Computed values

Au2Cu in #164
functional: DFT-PBEsol
heat of formation: 0.00 eV/atom

Cr3MoFeCoB4 in #6
functional: DFT-PBE
heat of formation: -0.39 eV/atom

CoB in Pnma
functional: DFT (LDA)
remark: doubtful: it includes the strain energy of another functional's geometry
heat of formation: -0.56 eV/atom

In2TeS, sheet
functional: PET-OMat-S (machine-learned potential)
heat of formation: -0.44 eV/atom

CoNiB2 in #38
functional: PET-OMat-S (machine-learned potential)
heat of formation: -0.29 eV/atom

Ga4Al2P3As3 in #8
functional: DFT-PBEsol
remark: doubtful: it includes the strain energy of another functional's geometry
heat of formation: -0.38 eV/atom

LiH2OCl in #63
functional: DFT (LDA)
remark: doubtful: it includes the strain energy of another functional's geometry
heat of formation: -1.58 eV/atom
experimental value: formation enthalpy = -712.5 kJ/mol (powder, 298.15 K, National Bureau of Standards evaluation of thermochemical measurements)

LiGd3Ag4 in #229
functional: PET-OMat-S (machine-learned potential)
heat of formation: -0.24 eV/atom

HfNbCN in #123
functional: PET-OMAD-S (machine-learned potential)
heat of formation: -1.27 eV/atom

MgHf2O5 in Cmcm
functional: DFT (LDA)
remark: doubtful: it includes the strain energy of another functional's geometry
heat of formation: -3.61 eV/atom

Ta2Nb3VN6 in #143
functional: SCAN
heat of formation: -1.30 eV/atom

Al3GaAs2N2 in Fmm2
functional: DFT-PBE
heat of formation: -0.53 eV/atom